MS-B86bl predicts that CaSbSn$_{2}$ in P4/mmm (-4.5% biaxial strain parallel to (001)) has a DOS within ~0.2 eV of E$_{F}$ of 0.490 states/eV per atom and a half-trace of the in-plane stress tensor (compression negative) of -3.713 GPa.
GGA-PBEsol predicts that As$_{4}$Ba$_{4}$HgZn$_{3}$ in P1 has a transverse sound velocity v$_{t}$ of the polycrystalline aggregate of 1.755 km s⁻¹ and a Debye temperature from elastic constants of 192.4 K.
GGA-PBEsol predicts that Al$_{3}$As$_{8}$B$_{2}$Ga$_{3}$ in R3m (remark: without LO-TO splitting) has a highest Γ-point phonon frequency of 649 cm-1.
GGA-PBEsol predicts that wurtzite boron phosphide (+1.6% [0001] uniaxial strain) (remark: without LO-TO splitting) has a highest Γ-point phonon frequency of 802 cm-1. In experiments on unstrained BP (zinc blende, F-43m), the highest zone-centre phonon is 794 cm⁻¹ (300 K, Raman scattering).
r²SCAN predicts that MgCd3Se4 in Pmm2 has a D$_{calc}$ of 4.991 g/cm^3, an average nearest-neighbor distance of 2.615 Å, an a of 4.309 Å, a b of 8.609 Å, a cell parameter along the c axis of 6.076 Å and a mean bond length between the Se site and its 4 nearest neighbours of 2.636 Å.
GGA-PBEsol predicts that BiCsKRb in F$\bar{4}$3m (in the unit cell of CsRbKSb) has a calculated electronic band gap of 0.58 eV.
GFN1-xTB (tight binding) gives Ga$_{2}$O$_{3}$ (gallium oxide) in P6$_{3}$/mmc an E − E(C2/m) of 102.1 meV atom⁻¹.
GGA-PBEsol predicts that NaCd2InSe3S in Cm has a directional harmonic mean hole mass ⟨1/m$_{h}$*⟩⁻¹ of 0.319 mₑ, a Hill shear modulus of 11.32 GPa, a Young's modulus E in the Hill approximation of 31.14 GPa, a Voigt-Reuss-Hill Poisson ratio ν$_{VRH}$ of 0.375 and a v$_{L}$ (polycrystal) of 3.489 km s⁻¹.
r²SCAN gives AgAlSe$_{2}$ (silver aluminum selenide) in P3m1 (-1% biaxial strain parallel to (0001)) an a of 3.683 Å, a cell parameter along the c axis of 7.172 Å, a D$_{calc}$ of 5.772 g/cm^3, an average nearest-neighbor distance of 2.538 Å, a shortest bond length from Ag to its first coordination sphere of 2.536 Å and a first-shell Ag bond distance (max.) of 2.791 Å. Experiment gives unstrained AgAlSe2 (chalcopyrite, I-42d) a density of 5.07 g/cm³ (X-ray).
PET-OMat-S (machine-learned potential) gives NbWAlCu in Pmm2 a cell volume per atom of 15.5 Å3/atom.
LAK gives CP$_{4}$Sn$_{2}$ in Aea2 (remark: doubtful: it includes the strain energy of another functional's geometry) a ΔH$_{f}$ of 0.39 eV per atom.
GGA-PBEsol predicts that La$_{2}$Rh in R$\bar{3}$m (remark: doubtful: it relaxed to a cell whose proportions differ from the given one's by over 8%) has a ΔH$_{f}$ of -0.48 eV per atom.